DFT-HSE06 run on KFrCl2 [R-3m, no. 166], neutral chlorine vacancy defect, calculated in a cell of 28 atoms finished: calculated widest gap in the density of states around EF = 4.705 eV, calculated HOMO-LUMO energy gap ΔEHL = 0.282 eV, net magnetic moment of the simulation cell (spin only) = 1 μB, largest local spin magnetic moment μ_spin = 0.031 μB
DFT-PBEsol run on hexagonal LiO [P63/mmc], Be substituting for Li (site 2 of 2), 1 in 16 finished: calculated widest gap in the density of states around EF = 1.960 eV, calculated HOMO-LUMO energy gap ΔEHL = 0.234 eV [measured: undoped LiO (P63/mmc): optical gap = 3.0 eV (powder, 295 K, UV/Vis diffuse reflectance)]
LC-ωPBE run on VTiO3 [R-3, no. 148], tin replacing titanium, 1 out of 8 finished: calculated widest gap in the density of states around EF = 7.485 eV, calculated HOMO-LUMO energy gap ΔEHL = 7.485 eV, net magnetic moment of the simulation cell (spin only) = 0.000 μB, largest local spin magnetic moment μ_spin = 2.382 μB
r2SCAN+D3(BJ) run on PtSnZrS6 [P3m1, no. 156], indium replacing zirconium, 1 out of 4 finished: calculated widest gap in the density of states around EF = 0.920 eV, calculated HOMO-LUMO energy gap ΔEHL = 0.000 eV
DFT-HSE06 run on cubic VCsF3 finished: calculated widest gap in the density of states around EF = 4.924 eV, calculated HOMO-LUMO energy gap ΔEHL = 4.924 eV, largest local spin magnetic moment μ_spin = 2.478 μB
HISS run on MnCs3O3 [P1, no. 1] finished: calculated widest gap in the density of states around EF = 3.883 eV, calculated HOMO-LUMO energy gap ΔEHL = 3.883 eV, largest local spin magnetic moment μ_spin = 3.322 μB
DFT-PBEsol run on cubic perovskite MnTlCl3, iron replacing manganese, 1 out of 6 finished: calculated widest gap in the density of states around EF = 1.073 eV, calculated HOMO-LUMO energy gap ΔEHL = 0.084 eV
TASK run on Pt2SSe [P-4m2] finished: calculated widest gap in the density of states around EF = 0.695 eV, calculated HOMO-LUMO energy gap ΔEHL = 0.695 eV